With DFT-PBE, we obtain for the (11-20) face of CuPt-ordered Ga2AsSb (4.2 Å film) an ionization potential (IP) of 4.87 eV. Calculations on Fe2PtPd [P4/mmm] with DFT-PBE yield a unit cell dimension a of 2.719 Å, a c of 7.529 Å, a mass density of 12.32 g/cm³, a mean nearest-neighbor separation of 2.690 Å and a shortest interatomic distance of 2.689 Å. Calculations on A15 Nb3Au with PET-OMAD-S (machine-learned potential) yield a bulk modulus B0 of 178 GPa. Calculations on a neutral B interstitial in TaW2MoSi8 [P2/m] (24-atom cell, from the pure elements) with LAK (remark: doubtful: it includes the strain energy of another functional's geometry) yield a defect formation enthalpy ΔHf of 1.54 eV. With DFT-PBEsol, we obtain for Sc2GeSiO7 [Cm] (remark: doubtful) an effective mass of electrons of 2.19 mₑ. With DFT-PBEsol, we obtain for the (10-10) surface of wurtzite GeC [P63mc] (14.0 Å film, hydrogen-capped) an ionization potential (IP) of 4.34 eV. With DFT-PBE, we obtain for the (110) surface of NbP [I41md] (5.9 Å film) an E_vac − EF of 3.83 eV. With PET-MAD-S 1.6 (machine-learned potential), we obtain for Na3HF2 [C2/m] a shear modulus (VRH average) of 30.01 GPa, an E_Hill of 71.12 GPa, a polycrystalline Poisson's ratio ν (Hill average) of 0.185, a polycrystalline longitudinal sound velocity of 5.692 km/s, a polycrystalline transverse sound velocity of 3.539 km/s and a Debye temperature from elastic constants of 500.8 K. With HSE06@PBE, we obtain for the (100) surface of GaAl2P3 [I-4m2] (7.8 Å film) a computed direct gap Eg,dir of 2.561 eV. Calculations on the (11-20) face of MgZn2O3 [P3m1] (6.4 Å film) with DFT (LDA) yield an electron affinity of 4.12 eV. With PBE+D3(BJ), we obtain for As substituting for N (As_N) (site 4 of 4) in In3Al2GaN6 [Cm] (1 in 24) (remark: doubtful: it includes the strain energy of another functional's geometry) a ΔE_sub of 3.36 eV. Calculations on the (110) face of Nb2RhGa [Pmmm] (9.3 Å film) with WC (remark: doubtful: it includes the strain energy of another functional's geometry) yield a surface formation energy of 1.98 J/m². With PET-OMat-S (machine-learned potential), we obtain for the (10-10) face of AuCoAs2 [P-3m1] (6.7 Å film) a surface formation energy of 0.53 J/m². With TPSS, we obtain for the (001) face of B1 BaSe (13.1 Å film) (remark: doubtful: it includes the strain energy of another functional's geometry) a surface formation energy of 0.26 J/m². Calculations on the (10-10) face of Ta2WN3 [P-62m] (13.4 Å film) with DFT-PBE (remark: doubtful: it includes the strain energy of another functional's geometry) yield a surface formation energy of 2.45 J/m². With DFT-PBE, we obtain for the (110) face of TiSiGe [F222] (4.2 Å film) (remark: doubtful) an average DOS within approximately ±0.2 eV of the Fermi level of 0.409 states/eV per atom. Calculations on HfTi2SnO8 [Imm2] with DFT-PBE yield an effective mass of electrons of 0.77 mₑ. Calculations on CdHgS2 [P3m1] with PW91 yield a computed maximum gap around the Fermi energy of 0.242 eV and a computed E_LUMO − E_HOMO of 0.242 eV. With DFT (LDA), we obtain for the (100) face of LaBiAl2O6 [I-42m] (10.7 Å film) (remark: doubtful: it includes the strain energy of another functional's geometry) a surface formation energy of 1.55 J/m². Calculations on ReWMo2P4I4 [Pm] with optB86b-vdW yield a volume of 22.0 A^3/atom. Calculations on a neutral Te vacancy (6-fold site) in a sheet of Sb2SSeTe (20-atom cell) with DFT-PBEsol yield a computed maximum gap around the Fermi energy of 0.431 eV and a computed E_LUMO − E_HOMO of 0.431 eV. With PET-OMat-S (machine-learned potential), we obtain for VMoNi4 [C2/m] a lowest q = 0 optical phonon frequency ν_opt (minus sign if imaginary) of 130.7 cm-1. Calculations on a sheet of ScSbSeTe2 [R3m] (3 layers) with vdW-DF-C09 (remark: doubtful) yield an average DOS within approximately ±0.2 eV of the Fermi level of 0.225 states/eV per atom. In experiments on bulk GeS (Pnma), the smallest direct gap is 1.59 eV (single crystal, 295 K, photoreflectance). With HSE06@PBE, we obtain for a sheet of orthorhombic GeS [Pnma] (1 layer) a computed direct gap Eg,dir of 2.438 eV.